Calculated properties

We ran MACE-MPA-0 (machine-learned potential) on Sn3Ge5C2 in Imm2 and found that its volume is 21.3 Å³/atom.
We ran PBEsol on CaGa2GeO6 in R-3 (3 GPa) and found that its volume is 11.7 Å³/atom.
We ran PBE on K2WCl6 in Fm-3m and found that its volume is 27.8 Å³/atom.
When unstrained La2TiO5 (Pnma) is measured, the volume is 15.47 Å³/atom (diffraction). When La2TiO5 in Pnma (+1.6% uniaxial strain along [100]) is calculated with PET-OMat-S+D3(BJ) (machine-learned potential), the volume is 15.5 Å³/atom.
We ran MACE-MPA-0+D3(BJ) (machine-learned potential) on BiSbTe2 in P3m1 and found that its volume is 32.7 Å³/atom.
When MnFe2CoNi8 in C2/m is calculated with PBE, the volume is 11.2 Å³/atom.
We ran PW91 on SnGe in P63mc and found that its volume is 29.7 Å³/atom.
We ran MACE-MPA-0 (machine-learned potential) on HfSiGeO6 in P2 and found that its volume is 18.3 Å³/atom.